First-principles data

crystal & symmetry & case & functional & result & experimental value \\
\hline
Mg2GeSiN4 & #7 & +1.5% uniaxial strain along [001], other dimensions held & PBE & mean nearest-neighbour (NN) spacing 1.877 angstrom; minimum distance from Ge to its nearest neighbors 1.861 angstrom; first-shell Ge bond distance (max.) 1.887 angstrom & - \\
WPI & P-6m2 & - & PBE+D3(BJ) & crystal density 9.607 g cm⁻³; mean nearest-neighbour (NN) spacing 2.621 angstrom; unit-cell edge length a 3.342 angstrom; unit cell dimension c 12.22 angstrom; ⟨d⟩ from the I site to its 3 NNs 2.804 angstrom & - \\
wurtzite carborundum & - & started as wurtzite & GFN1-xTB (tight binding) & structural energy difference relative to the C2 form -485.4 meV/atom & - \\
ThCr2Si2-type BaCo2As2 & - & - & PBEsol & cell volume per atom 18.8 Å³/atom & - \\
Tl2TeCl6 & #225 & +0.75% biaxial strain in the (001) plane & LDA & m_e* 0.43 mₑ & - \\
HfCo6Ge4Si2 & #187 & -1% biaxial strain in the (11-20) plane & PBEsol & electronic DOS in a window of about ±0.4 eV centered on the Fermi energy 0.651 states/eV per atom; energy relative to the unstrained structure 3.694 meV/atom; direction-averaged in-plane stress σ_ip (positive for tension) -4.781 GPa & - \\
IrO2 & P42/mnm & - & r2SCAN & cell volume per atom 10.6 Å³/atom & volume 10.68 Å³/atom (diffraction) \\
GeSb2Te4 & I-4m2 & - & rev-vdW-DF2 & formation enthalpy 0.01 eV/atom & GeSb2Te4 (phase not stated): formation enthalpy -92 kJ/mol \\